Computed values

| Crystal | Space group | System | Functional | Remark | Volume [Å³/atom] | experiment |
|---|---|---|---|---|---|---|
| β-TaNO | P21/c | +3% uniaxial strain parallel to [100] | PBE | - | 11.1 | unstrained TaNO (P21/c): volume = 10.66 Å³/atom (diffraction) |
| orthorhombic ordered Sn0.5Si0.5 | Pmma | - | PBEsol | - | 26.6 | - |
| monoclinic Ru2Al9 | P21/c | - | PBE | - | 16.5 | - |
| orthorhombic ordered W0.5Mo0.5N | Pmma | - | LDA | doubtful: the cells may differ in a second way, such as a distortion that only some of them made, so their differences needn't come from the stated change | 9.8 | - |
| cubic VPtSi | F-43m | - | PBE | - | 16.5 | - |
| Sr2ZrSnO6 | I4/m | -1% biaxial strain in the (110) plane | rigid-ion Morse (force field) | - | 13.6 | - |
| rhombohedral LaSb5O12 | R-3m | (0001) plane strained biaxially by -1.2% | PBEsol | - | 14.0 | unstrained LaSb5O12 (R-3m): volume = 13.96 Å³/atom (293 K, diffraction) |
| AgCu3O2 | R-3m | - | r²SCAN+rVV10 | - | 13.9 | - |
| ZrSi2C2Sn | P3m1 | - | PET-OMAD-S (machine-learned potential) | - | 15.5 | - |
| monoclinic In2V2O3S3 | C2 | (001) plane strained biaxially by -0.8% | PBE | - | 16.9 | - |
| monoclinic PdNi3Si4 | Pm | - | GFN1-xTB (tight binding) | doubtful: it relaxed to a cell whose proportions differ from the given one's by over 8% | 14.4 | - |
| trigonal Ga2AlP3 | P3m1 | - | PBEsol | - | 20.6 | - |
| rhombohedral Mg2CdZn2Se5 | R3m | - | PBEsol | - | 25.1 | - |
| TaPbSe2 | P-6m2 | - | LDA | - | 23.2 | volume = 23.96 Å³/atom (diffraction) |
| rhombohedral InBSb2 | R3m | - | PET-OMAD-S (machine-learned potential) | - | 25.1 | - |
| orthorhombic ScZrCo2In | Cmmm | - | PBE | - | 17.1 | - |
| orthorhombic IrCu3 | Cmmm | - | MACE-MPA-0 (machine-learned potential) | - | 12.7 | - |
| RbCrSi3O8 | P-1 | - | PBE+U | - | 14.8 | - |
| inverse perovskite Ba3PbO | Pm-3m | - | MACE-MPA-0 (machine-learned potential) | - | 33.9 | volume = 32.54 Å³/atom (diffraction) |
| tetragonal MoIrGe | P4/nmm | - | PBE | - | 16.0 | - |
| monoclinic ordered Sc0.125In0.875N | C2/m | - | PBE | - | 12.9 | - |
| Si4C | Cm | +1% biaxial strain in the (0001) plane | GFN1-xTB (tight binding) | - | 17.7 | - |
| tetragonal La2ScAlO6 | P4/mmm | 20 GPa | PBE | - | 11.2 | - |
| tetragonal SrTiN2 | P4/nmm | 5 GPa | PBEsol | - | 13.7 | - |
| B1 InN | - | - | r2SCAN | - | 12.6 | InN (P63mc): volume = 15.39 Å³/atom (diffraction) |
| NaCl-type TlBr | - | - | r2SCAN | - | 37.3 | TlBr (Pm-3m): volume = 31.52 Å³/atom (diffraction) |
| MoCo2 | Fd-3m | +0.75% uniaxial strain along [001] | EAM (force field) | - | 13.1 | - |
| orthorhombic HfTi3Si2Ge2 | Pmm2 | - | PET-OMAD-S (machine-learned potential) | - | 15.7 | - |
| orthorhombic PdNiGeSi | Pmn21 | (001) plane strained biaxially by +3% | PBE | - | 14.9 | - |
| orthorhombic InNa3O2 | Pmmm | - | revPBE | - | 18.9 | - |
| rhombohedral C | R-3 | - | Tersoff (force field) | - | 5.6 | C (Fd-3m): volume = 5.67 Å³/atom (293 K, diffraction) |
| rhombohedral ordered Mg0.5Cd0.5S | R3m | (10-10) plane strained biaxially by +3% | MACE-MPA-0 (machine-learned potential) | - | 25.4 | - |